Computed values

| Compound | Symmetry | System | Functional | Remark | Highest Γ-point phonon frequency [cm^-1] | expt. |
|---|---|---|---|---|---|---|
| tellurium (Te) | R-3, rhombohedral | under 1.5 GPa | WC | without LO-TO splitting | 129 | Te (P3121) at ambient pressure: highest zone-centre phonon 141.2 cm⁻¹ (powder, Raman) |
| Ta5Pt | Cmmm | - | EAM (force field) | without LO-TO splitting | 159 | - |
| Pb3GeS4 | Amm2, orthorhombic | - | r2SCAN | without LO-TO splitting | 311 | - |
| Hg5S2Se2Te | R3m | - | r2SCAN | without LO-TO splitting | 256 | - |
| RbNa2P | R-3m | - | LDA | without LO-TO splitting | 228 | - |
| BaWO3 | Pm-3m, cubic | - | r2SCAN | without LO-TO splitting | 566 | - |
| Sc2NiAl | Pmm2, orthorhombic | - | HSE06 | without LO-TO splitting | 373 | - |
| InGaNAs | P3m1 | - | r2SCAN | without LO-TO splitting | 622 | - |